Hf₂ZrGeO₈ (No. 3) by PET-OMat-S (machine-learned potential) → cell volume per atom 13.4 A^3/atom
rock-salt KBr, at p = 2 GPa by DFT (LDA) → cell volume per atom 29.7 A^3/atom; vs measured: KBr (Fm-3m) at ambient pressure: volume 35.94 Å³/atom (diffraction)
PtPdTe₄ (No. 14) by DFT (LDA) → cell volume per atom 23.8 A^3/atom
γ-TiCu (P4/nmm), at 6 GPa by EAM (force field) → cell volume per atom 14.1 A^3/atom; vs measured: TiCu (P4/nmm) at ambient pressure: volume 14.22 Å³/atom (diffraction)
Zr₄PdPt₃Si₄ (No. 6) by DFT-PBE → cell volume per atom 16.6 A^3/atom
PtTe (R-3m), -1% biaxial strain in the (0001) plane by PBE+D3(BJ) → cell volume per atom 22.0 A^3/atom; vs measured: unstrained PtTe (R-3m): volume 22.65 Å³/atom (diffraction)
AlBN₂ (No. 25) by rev-vdW-DF2 → cell volume per atom 10.8 A^3/atom
In₄AlAs₂Sb₃ (No. 160) by DFT (r2SCAN) → cell volume per atom 31.3 A^3/atom
Mn₂Ag₄GaSi (No. 166) by DFT-PBE → cell volume per atom 16.4 A^3/atom
Cr₆RuIrN₂ (No. 123) by DFT-PBE → cell volume per atom 11.0 A^3/atom
AlTaO₄ (No. 115) by DFT (LDA) → cell volume per atom 9.5 A^3/atom; vs measured: AlTaO4 (C2/m): volume 11.73 Å³/atom (diffraction)
ordered In₀.₇₅Ga₀.₂₅As (No. 215), +1.6% uniaxial deformation along [111] by PBE+D3 → cell volume per atom 27.6 A^3/atom
orthorhombic Ni₂Ge by DFT-PBEsol → cell volume per atom 11.6 A^3/atom
GeSi5N8 (R-3m), at 6 GPa by GFN1-xTB (tight binding) → cell volume per atom 9.0 A^3/atom
Pt by MS2 → cell volume per atom 14.9 A^3/atom; vs measured: volume 15.09 Å³/atom (diffraction)
Cd4SbB3O10 (Cm), -2% biaxial strain in the (010) plane by DFT-PBE → cell volume per atom 12.4 A^3/atom